First-principles data

r2SCAN+D3(BJ) predicts that 2H-MoSe2 in P63/mmc has a theoretical widest band gap in the vicinity of the Fermi level of 0.964 eV and a theoretical HOMO-LUMO gap of 0.964 eV. Experiment gives it a band gap of 1.08 eV (2H, 300 K, photocurrent spectroscopy).